compound, symmetry, case, method, remark, ionization energy [eV], measured
W3Te2S4, -, ultrathin sheet, PBEsol+SOC, -, 4.8, -
wurtzite CuCl, P63mc, "(11-20)-oriented surface, 5.7 Å thick layer", PBE+D3(BJ), -, 5.5, -
AgCl, -, "(001) surface slab, ~11 Å thick, outermost Ag replaced by Li", vdW-DF-cx, -, 5.3, -
Ga2AlAs3, P3m1, "(11-20) surface, 4.0 Å film", r2SCAN+D3(BJ), -, 5.6, -
MgCdZnO3, P3m1, "(11-20)-oriented surface, 8.4 Å thick layer", HSE06@PBE, -, 6.8, -
Li2PdO2, Immm, "(010) surface, 7.6 Å film", r2SCAN, -, 4.2, -
NiPS3, C2/m, "sheet, 2 layers", r2SCAN+rVV10, not the ground state, 5.6, NiPS3 (C2/m): ionisation energy 6.2 eV (UV photoelectron spectroscopy)
Ba2PCl, R-3m, "(11-20)-oriented surface, 4.6 Å thick layer", r2SCAN, -, 3.0, -
Mo3Se2S4, P1, "ultrathin sheet, 2-layer", PBE+D3(BJ), doubtful, 5.3, -
K4PtPd, R-3m, "(11-20)-oriented surface, 5.4 Å thick layer", PBEsol, -, 2.8, -
ordered Al0.5In0.5N, R-3m, "(11-20)-oriented surface, 9.2 Å thick layer", r2SCAN, -, 4.5, -
alpha-Sn, Fd-3m, "(111)-oriented surface, H-capped slab of thickness 11.3 Å", PBEsol, -, 4.6, -
ordered Cd0.25Hg0.25Zn0.5S, P3m1, "(11-20)-oriented surface, 6.0 Å thick layer", vdW-DF-cx, -, 5.9, -
MoSeTe, P-3m1, "ultrathin sheet, 1 monolayer", rev-vdW-DF2, doubtful, 5.0, -
ordered In0.8Al0.2P0.8As0.2, R3m, "(11-20)-oriented surface, 4.1 Å thick layer", PBE, -, 5.6, -
SrSnN2, P4/nmm, "(100)-oriented surface, 6.0 Å thick layer", HSE03, -, 4.0, -